Calculated properties

Task: estimate the DFT-r2SCAN result for intermetallic SrAg₆Sn₂ (space group P4/mmm).
Answer: average volume per atom 22.1 Å^3/atom

Task: estimate the vdW-DF3-opt2 result for the titanium molybdenum tantalum carbide TiMoTaC₃ (space group P3m1) (4 GPa).
Answer: average volume per atom 10.3 Å^3/atom

Task: estimate the rev-vdW-DF2 result for AsSb (space group P63mc).
Answer: average volume per atom 32.2 Å^3/atom
Experiment gives AsSb (R-3m) a volume of 25.35 Å³/atom (diffraction).

Q: What does DFT-r2SCAN give for La2TaNbO8 (space group C2) (+1.6% biaxial strain in the (100) plane)?
A: The average volume per atom is 14.1 Å^3/atom.

Task: estimate the DFT-HSE06 result for intermetallic MgSc₂Ir (space group P4/mmm).
Answer: average volume per atom 20.6 Å^3/atom

Q: What does vdW-DF give for the strontium gallium sulfide Sr₃Ga₂S₆ (space group I4/mmm)?
A: The average volume per atom is 25.8 Å^3/atom.

Q: What does DFT-PBEsol give for scandium sesquioxide (space group P6₃/mmc)?
A: The average volume per atom is 12.1 Å^3/atom.
As measured, Sc2O3 (Ia-3) has a volume of 11.96 Å³/atom (diffraction).

Q: What does DFT (LDA) give for TaZrC2 (space group C2/m)?
A: The average volume per atom is 11.6 Å^3/atom.

Q: What does DFT-HSE06 give for Ba1 O8 P2 S1 (space group C2/m)?
A: The average volume per atom is 13.2 Å^3/atom.

Q: What does DFT-PBEsol give for Hg2 Se3 Sn5 Te4 (space group Imm2)?
A: The average volume per atom is 28.0 Å^3/atom.

Q: What does MACE-MPA-0 (machine-learned potential) give for plutonium monosilicide (space group Pnma)?
A: The average volume per atom is 21.9 Å^3/atom.
In the lab, it shows a volume of 21.85 Å³/atom (diffraction).

Q: What does rev-vdW-DF2 give for Mo3S5Se (space group R3)?
A: The average volume per atom is 18.6 Å^3/atom.

Task: estimate the PET-OMAD-S (machine-learned potential) result for C1 Si6 Sn3 (space group Imm2).
Answer: average volume per atom 21.5 Å^3/atom

Q: What does EAM (force field) give for Ag5Cu2Au (space group Pm) (remark: doubtful: it relaxed to a cell whose proportions differ from the given one's by over 8%)?
A: The average volume per atom is 16.0 Å^3/atom.

Q: What does PET-OMat-S (machine-learned potential) give for Cd2 Pb3 S3 Se2 (space group Imm2)?
A: The average volume per atom is 25.8 Å^3/atom.

Task: estimate the SevenNet-l3i5 (machine-learned potential) result for intermetallic Ir₃NiCu₂ (space group P4mm).
Answer: average volume per atom 13.3 Å^3/atom